At the r2SCAN level, K3Au2 [P42/mnm] shows a ρ_ph(300 K) along the best-conducting direction (r2SCAN) of 19.93 micro-ohm cm, a resistivity anisotropy ρ_max/ρ_min (r2SCAN) of 5.64, a ρ_ph(77 K) from Ziman's formula with r2SCAN of 10.53 micro-ohm cm, a r2SCAN phonon-limited TCR at 300 K of 0.337 % per K, a Drude mean free time of electrons at 300 K from the r2SCAN functional of 21.7 fs and a plasma energy ħω_p (r2SCAN) of 2.26 eV.
According to r2SCAN, Y4TaN5 [C2/m] has a reflectance contrast between polarisations at 555 nm of 21 points.
When HgIn2Se4 (I-4) is measured, the band gap is 1.58 eV (experimental column of Table 2). According to HSE06, tetragonal HgIn2Se4 (mercury indium selenide) [P-42m] has a theoretical energy band gap of 1.51 eV.
According to r2SCAN, AcCd2Al2 [I4/mmm] has a density ρ of 6.93 g/cc, a ΔE vs. competing phases of -29 meV per atom, a crystal binding energy relative to isolated atoms of 2.95 eV/atom and a DOS at E_F of 0.28 per eV per atom.
According to AMSET without the carriers' screening of phonons (r²SCAN's bands fitted to HSE06's, with spin-orbit coupling), monoclinic Sb2Se3 (antimony selenide) [P21/m] (temperature: 600, bands: hse06, carriers: electrons, doping: 19) has a fraction of electron scattering due to polar phonons in the pure crystal at 600 K of 93 %, an intrinsic electron–polar-phonon scattering rate at 600 K of 108.6 per ps, an AMSET n-type conductivity at 600 K for n = 10¹⁹ cm⁻³ of 98 S/cm and an n-type Seebeck coefficient S (10¹⁹ cm⁻³, 600 K, AMSET) of -265 uV/K.
At the r²SCAN+U level, monoclinic GaVO4 (gallium vanadate) [C2/m] shows a formation energy per atom of -2.24 eV/atom.
According to r2SCAN, triclinic La3CI6 [P-1] has a volume of 47.4 Å^3/atom.
At the HSE06, on the structure from r²SCAN+U level, triclinic FeAlV2O8 [P-1] shows a high-frequency dielectric constant of 4.92.